Computed values

Al₂Ni₃PdTi₂ in P3m1, -1% uniaxial strain along [1-100]
functional: PET-OMAD-S (machine-learned potential)
volume: 14 Å³/atom

OsV₃Hf₂ in R-3m
functional: PBEsol
volume: 16 Å³/atom

AlNi₄Y₂Ge₃ in P-4m2, +3% uniaxial strain along [100]
functional: SevenNet-0 (machine-learned potential)
volume: 16 Å³/atom

Zn₄SnS₃Se₂ in Imm2
functional: PBEsol
volume: 23 Å³/atom

TaSn3S4Te4 in Pm
functional: r2SCAN+D3(BJ)
volume: 30 Å³/atom

eta-Ni₃Ti in P6₃/mmc
functional: BEEF-vdW
volume: 12 Å³/atom
lab value: volume 11.67 Å³/atom (diffraction)

Ir₂MgS₆ in Cmmm
functional: PBEsol
volume: 18 Å³/atom

PtRh₂Mg₆ in P-3m1, +2% biaxial strain in the (0001) plane
functional: MS0
volume: 17 Å³/atom

Al₄Fe₂Mn in R-3m, at 20 GPa
functional: PET-OMat-S (machine-learned potential)
volume: 12 Å³/atom

GeSiO4 in Fdd2, +3% uniaxial strain along [001]
functional: r2SCAN
volume: 15 Å³/atom

AlIrLu in P-62m
functional: SevenNet-l3i5 (machine-learned potential)
remark: doubtful: it relaxed to a cell whose proportions differ from the given one's by over 8%
volume: 19 Å³/atom

In3GaAl2As6 in Cm, +1.2% biaxial strain in the (001) plane
functional: r2SCAN
volume: 26 Å³/atom

Mo3Rh in Pm-3n, -0.75% biaxial strain in the (110) plane
functional: r2SCAN
volume: 15 Å³/atom

rock-salt CdO, +0.8% biaxial strain in the (001) plane
functional: PET-OMat-S (machine-learned potential)
volume: 14 Å³/atom
lab value: unstrained CdO (Fm-3m): volume 12.95 Å³/atom (diffraction)

Mo3Pt2NiSi3 in P3m1
functional: HSE06
volume: 16 Å³/atom

C₂₈H₁₆N₂ in C2/c
functional: r2SCAN+D4
volume: 10 Å³/atom
lab value: volume 10.38 Å³/atom (190 K, diffraction)